Computed values

We ran PBE+U on Cs2NaCoF6 (R-3m) and found that its maximum spin magnetic moment on a single atom is 3.263 Bohr magnetons.
As measured, CrReO4 (C2/m) has an ordered moment of 1.91 μB (for Cr, 2 K, neutron powder diffraction). When cubic CrReO4 (P-43m, no. 215) is calculated with DFT (PBEsol) (remark: doubtful: the moment doesn't fit the electron count, so bands are partly filled on this k-mesh), the maximum spin magnetic moment on a single atom is 2.968 Bohr magnetons.
When a neutral missing Ge atom (site 1 of 3) in monoclinic ordered Ge1.5Si1.5N4 (Pm, no. 6) (28-atom cell) is calculated with DFT (PBEsol) (remark: doubtful), the maximum spin magnetic moment on a single atom is 0.391 Bohr magnetons.
When monoclinic MgNiCr2O8 (C2/m, no. 12) is calculated with DFT (PBEsol), the maximum spin magnetic moment on a single atom is 1.385 Bohr magnetons and the energy of mixing ΔE_mix (reference states: MgCrO4 and NiCrO4, both in space group Cmcm) is -1.503 meV atom⁻¹.
Experiment gives SrCoO2.5 (Ima2) an ordered moment of 3.12 μB (for Co, give or take 0.13, the larger of two, on the octahedral site, at 10 K, by neutron diffraction, on a powder). When tetragonal Sr2Co2O5 (P4/mmm, no. 123) is calculated with DFT (PBE), the maximum spin magnetic moment on a single atom is 2.238 Bohr magnetons.
We ran r2SCAN meta-GGA on orthorhombic LiCu2F5(001) surface (Cmcm, no. 63) (9.7 Å film) and found that its maximum spin magnetic moment on a single atom is 0.765 Bohr magnetons.
We ran mBJ on a neutral missing In atom in tetragonal ordered In0.5Al0.5P (P-4m2, no. 115) (32-atom cell) and found that its maximum spin magnetic moment on a single atom is 0.123 Bohr magnetons.
We ran DFT (PBE) on tetragonal WV2MoO10 (P-4, no. 81) and found that its maximum spin magnetic moment on a single atom is 0.899 Bohr magnetons.
When IrFe2Ni (P4/mmm) is calculated with DFT (PBEsol), the maximum spin magnetic moment on a single atom is 2.674 Bohr magnetons.
In experiments on VMoO5 (P4/n), the ordered moment is 0.41 μB (for V, 2 K, neutron powder diffraction). We ran r2SCAN+rVV10 on tetragonal VMoO5 (P4/n, no. 85) and found that its maximum spin magnetic moment on a single atom is 0.648 Bohr magnetons.
We ran DFT (PBE) on Cl substituting for O (site 4 of 4) in MgZnW2O8 (P2) (1 in 16) (remark: doubtful) and found that its maximum spin magnetic moment on a single atom is 0.303 Bohr magnetons.
We ran PBE+D3(BJ) on an atomically thin sheet of trigonal VTeSe (P3m1, no. 156) (1 layer) and found that its maximum spin magnetic moment on a single atom is 0.840 Bohr magnetons.
We ran rSCAN on tetragonal K2MnF4(001) surface (I4/mmm, no. 139) (19.7 Å film) and found that its maximum spin magnetic moment on a single atom is 4.506 Bohr magnetons.
When rhombohedral FeNiTi2O6 (R3, no. 146) is calculated with DFT (PBEsol), the maximum spin magnetic moment on a single atom is 3.650 Bohr magnetons.
We ran DFT (PBEsol) on Mn2AlAs (P21) and found that its maximum spin magnetic moment on a single atom is 2.225 Bohr magnetons.
As measured, NiO (R-3m) has an ordered moment of 2 μB (rhombohedral, for Ni, neutron diffraction). When rhombohedral NiO (R-3m, no. 166) is calculated with PBE+U, the maximum spin magnetic moment on a single atom is 1.648 Bohr magnetons.
In the lab, Sr2NiWO6 (I4/m) shows an ordered moment of 1.9 μB (for Ni, give or take 0.2, at 1.5 K, by neutron diffraction, on a powder). When tetragonal Sr2NiWO6 (I4/m, no. 87) is calculated with DFT (PBEsol) (remark: doubtful), the maximum spin magnetic moment on a single atom is 1.565 Bohr magnetons.
When MnCO3 (R-3c) is measured, the ordered moment is 5 μB (calcite, for Mn). We ran LDA+U on rhodochrosite (MnCO3) (R-3c, no. 167) and found that its maximum spin magnetic moment on a single atom is 4.603 Bohr magnetons.
We ran RPBE on CsCrS2 (R-3m) and found that its maximum spin magnetic moment on a single atom is 3.060 Bohr magnetons.
When a neutral Sb vacancy in Al3As2Sb (Imm2) (30-atom cell) is calculated with LAK, the maximum spin magnetic moment on a single atom is 0.073 Bohr magnetons.
We ran DFT (PBEsol) on trigonal AlPb11S4Se4Te4 (P3m1, no. 156) (remark: doubtful) and found that its maximum spin magnetic moment on a single atom is 0.011 Bohr magnetons.
When monoclinic CoNi2Cl5Br (Cm, no. 8) is calculated with TASK, the maximum spin magnetic moment on a single atom is 2.619 Bohr magnetons.
When trigonal CdMnTe2(11-20) surface (P-3m1, no. 164) (4.1 Å film) is calculated with DFT (PBEsol), the maximum spin magnetic moment on a single atom is 4.170 Bohr magnetons.
When Nb substituting for Ti in HfTiO4 (P21) (12.5% Nb) is calculated with DFT (PBEsol), the maximum spin magnetic moment on a single atom is 0.129 Bohr magnetons.
When VMnN (I41md) is calculated with DFT-LDA, the maximum spin magnetic moment on a single atom is 1.431 Bohr magnetons.
We ran r2SCAN meta-GGA on monoclinic Hf2TiVO8 (Pm, no. 6) and found that its maximum spin magnetic moment on a single atom is 0.728 Bohr magnetons.
When cubic GdSb(001) surface (Fm-3m, no. 225) (9.2 Å film) is calculated with DFT-LDA, the maximum spin magnetic moment on a single atom is 6.782 Bohr magnetons.
We ran PBE+D3 on Cd on the Al site (site 2 of 2) in trigonal Al5GaN6 (P31m, no. 157) (6.67% Cd) and found that its maximum spin magnetic moment on a single atom is 0.141 Bohr magnetons.
We ran HSE06 hybrid DFT on an atomically thin sheet of monoclinic CdMnCl4 (P2/m, no. 10) (2 layers) and found that its maximum spin magnetic moment on a single atom is 4.578 Bohr magnetons.
We ran DFT (PBEsol) on In on the Si site in orthorhombic CdZnSiO4 (I212121, no. 24) (1 in 4) and found that its maximum spin magnetic moment on a single atom is 0.161 Bohr magnetons.
We ran LAK on neutral interstitial Cl in tetragonal LaBi2O4Cl (P4/mmm, no. 123) (32-atom cell) and found that its maximum spin magnetic moment on a single atom is 0.111 Bohr magnetons.
When Cu substituting for Cd in zinc-blende CdSe (F-43m) (1 in 16) is calculated with RPBE, the maximum spin magnetic moment on a single atom is 0.247 Bohr magnetons.